Calculations on BaTi$_3$O$_6$ (R32, no. 155) with SevenNet-l3i5 (machine-learned potential) yield an average volume per atom of 12.1 Å3/atom.
Experiment gives unstrained ZrN (Fm-3m) a volume of 11.99 Å³/atom (diffraction). Calculations on zirconium(III) nitride (ZrN) (P6$_3$/mmc, no. 194) (uniaxial strain ε = +0.5% along [0001]) with DFT (PBEsol) yield an average volume per atom of 12.3 Å3/atom.
With r2SCAN meta-GGA, we obtain for MgSnGe$_2$Sb$_4$ (Cm, no. 8) (uniaxial strain ε = +1.5% along [010]) an average volume per atom of 26.8 Å3/atom.
Calculations on RhCo$_7$ (Fmmm, no. 69) with PET-OMat-S (machine-learned potential) yield an average volume per atom of 11.4 Å3/atom.